We ran DFT-r2SCAN on Ga8GeO14 (Pmc2_1, No. 26) and found that its V/N is 12.8 Å^3/atom.

When K3Ta(O2)4 (I-42m, No. 121) is calculated with DD-r2SCANH with spin-orbit coupling, the excess of the smallest direct bandgap over the fundamental bandgap at the DD-r2SCANH level is 0.15 eV.

When Cd3Te2S (Cc, No. 9) (temperature: 300) is calculated with Boltzmann equation in r2SCAN, the orientation-averaged phonon thermal conductivity at room temperature from r²SCAN Boltzmann transport calculations is 3.58 W m⁻¹ K⁻¹, the lowest principal lattice thermal conductivity at room temperature from the phonon Boltzmann equation with r2SCAN force constants is 3.42 W m⁻¹ K⁻¹, the κL,max/κL,min at room temperature (r2SCAN, BTE) is 1.11, the ⟨Γ/ω⟩ (phonon BTE, r2SCAN, 300 K) is 2.05 % and the proportion of κL due to wave-like phonon tunnelling at room temperature (Boltzmann equation, r2SCAN) is 2.88 %.

When MgMn5O8 (I-4m2) is calculated with r2SCAN+rVV10, the ρ is 4.65 g/cm³, the formation energy ΔEcp relative to the most competing phases is 2 meV/atom and the cohesion energy is 5.25 eV per atom.

In experiments on SrNi2As2 (I4/mmm), the band gap is 0 eV (a metal, no gap). We ran DFT-r2SCAN on SrNi2As2 (I4/mmm) and found that its calculated energy gap is 0.00 eV.

We ran r2SCAN+U on LaYCr2O8 (I-4m2, No. 119) and found that its ΔHf is -2.77 eV per atom.

When VMo4Si3 (I4/mcm, No. 140) is calculated with Meep, on r2SCAN, the wire-grid polarizer extinction ratio at 365 nm is 37.2 dB and the pass-axis transmittance of the wire grid at 365 nm is 65 %.

When CsTmHgS3 (Cmcm, No. 63) is calculated with r2SCAN+rVV10 (remark: 4f moments left out), the magnetic moment is 0.00 μB per atom.

When NaB6 (Pm-3m, No. 221) is calculated with DFT-PBEsol, the magnetic moment is 0.00 μB per atom.

We ran Boltzmann equation in r2SCAN+rVV10 on Ag2GaTe3 (Cc) and found that its mean relative phonon linewidth at room temperature (dispersion-corrected r2SCAN) is 3.3 %.

We ran r2SCAN, with independent particles on Tl5Hg2Te5 (C2/m, No. 12) (gap: HSE06, wavelength: 193, period: 100, width: 30, height: 150) and found that its film refractive index at 193 nm is 0.95 and its extinction coefficient k of the film at 193 nm is 1.69.

We ran Boltzmann equation in r2SCAN, with Mg's mass set to 65.4 on Mg3MoN4 (Pmn2_1, No. 31) (temperature: 300, mass of: Mg, mass: 65.4) and found that its Tr(κph)/3 at room temperature from the phonon Boltzmann equation at the r2SCAN level, with one atomic species assigned a different mass is 31.64 W m⁻¹ K⁻¹, its lattice thermal conductivity along the most conductive direction at room temperature (BTE, r2SCAN, atomic mass of one element changed) is 33.77 W m⁻¹ K⁻¹, its lowest directional κL at room temperature (r2SCAN, phonon BTE, mass of one element altered) is 28.48 W m⁻¹ K⁻¹, its ratio of κph along the most conductive direction to that along the least conductive at room temperature with one element assigned a different mass (Boltzmann transport, r²SCAN meta-GGA) is 1.19, its isotopically pure average lattice thermal conductivity at room temperature (r2SCAN, BTE, one element's mass changed) is 34.84 W m⁻¹ K⁻¹ and its average phonon linewidth-to-frequency ratio at room temperature from the r2SCAN Boltzmann transport equation with the mass of one element modified is 1.07 %.

When Mg8Ga (I4/mmm, No. 139) is calculated with DFT-r2SCAN, the r2SCAN square-wire resistivity ρ (w = 8 nm, T = 300 K, any SOC correction included) is 18.6 micro-ohm cm, the r2SCAN Drude scattering time τ of electrons at room temperature, including any SOC correction is 17.0 fs, the Ziman resistivity ρe-ph at T = 77 K (r²SCAN plus SOC correction, if any) is 1.00 micro-ohm cm, the plasma frequency (r2SCAN, with any SOC correction) is 6.67 eV, the phonon-limited TCR at room temperature (r2SCAN, including any SOC correction) is 0.366 % per K and the ratio of the largest to the smallest principal resistivity is 1.17.

When CuAlGeTe4 (I-4, No. 82) is calculated with DFT-HSE06, the magnetic moment is 0.00 μB per atom.

We ran r2SCAN+rVV10 on the (2-1-16) surface of Hf2Te3 (R-3) and found that its surface energy is 0.74 J m⁻².

We ran DFT-r2SCAN on RbReO4 (I41/a) and found that its r2SCAN high-frequency relative permittivity is 2.65.

When FeGaAl (I4mm, No. 107) is calculated with DFT-r2SCAN, the bulk modulus K is 123 GPa.

We ran the bands' velocities (r2SCAN, with PBEsol's spin-orbit correction) on Hf2MoTl (P4/mmm, No. 123) and found that its plasma frequency (r2SCAN, with any SOC correction) is 3.75 eV.

When VIr2 (I4_1/amd, No. 141) is calculated with G0W0 from PBEsol, the PBEsol+G0W0 quasiparticle lifetime of electrons 2 eV above the Fermi level is 3.3 fs, the hot-electron inelastic scattering length at 2 eV by G0W0 starting from PBEsol is 1.1 nm, the hot-electron inelastic scattering length at 5 eV by G0W0 starting from PBEsol is 1.2 nm, the τh at 2 eV (G₀W₀, PBEsol starting point) is 7.1 fs, the inelastic mean free path λh for holes at 2 eV from one-shot GW with a PBEsol starting point is 1.7 nm and the PBEsol-based G₀W₀ electron inelastic mean free path ratio (majority over minority spin) at 2 eV is 1.13.

Measurements on MgAg (Pm-3m) find a density of 6.111 g/cm³ (beta', single crystal, 77 K). We ran DFT-r2SCAN on beta′-MgAg and found that its ρ is 6.09 g/cm³, its formation energy ΔEcp relative to the most competing phases is -29 meV/atom, its cohesion energy is 2.50 eV per atom and its density of states at the Fermi energy is 0.27 per eV per atom.

When a (010) slab of B4C (Cm, No. 8) is calculated with DFT-r2SCAN, the surface energy is 3.80 J m⁻².

When LiNbO3-type MgTiO3 is calculated with DFT-r2SCAN, the magnetic moment is 0.00 μB per atom.

We ran r2SCAN+rVV10, for the best-conducting or the mean polarisation on La5GaTe4 (I4/m) (remark: above a zero of ε1 at 0.83 eV that is too damped to count) and found that its lowest plasmon energy (best-conducting or mean polarization) is 10.69 eV.

As measured, Fe2O3 (α, R-3c) has a static permittivity of 25 (298 K). We ran r2SCAN+U, with HSE06's ε∞ on post-perovskite Fe2O3 and found that its εs is 40.7.